When RbK2Au3P2 (R-3m) is calculated with r2SCAN, the volume per atom is 27.4 A^3/atom.
When CdIBr (P3m1) is calculated with rev-vdW-DF2, the volume per atom is 32.5 A^3/atom.
We ran r2SCAN on rhombohedral CaMgZr$_2$N$_4$ (R$\bar{3}$m) and found that its volume per atom is 12.4 A^3/atom.
We ran r2SCAN on rhombohedral ZnCN$_2$ (R3m) and found that its volume per atom is 13.5 A^3/atom. Experimentally, ZnCN2 (I-42d) has a volume of 13.16 Å³/atom (293 K, diffraction).
When orthorhombic PbSbO$_2$Cl (Cmcm) is calculated with HSE06, the volume per atom is 19.1 A^3/atom. Experiment gives it a volume of 18.69 Å³/atom (diffraction).
When rhombohedral Ba$_3$PI$_3$ (R3m) is calculated with r2SCAN+rVV10, the volume per atom is 44.6 A^3/atom.
We ran PBE on hexagonal ThGeH (P$\bar{6}$m2) and found that its volume per atom is 19.5 A^3/atom.
When orthorhombic Sr$_2$Ge$_2$Bi (Cmmm) is calculated with r2SCAN+rVV10, the volume per atom is 28.5 A^3/atom.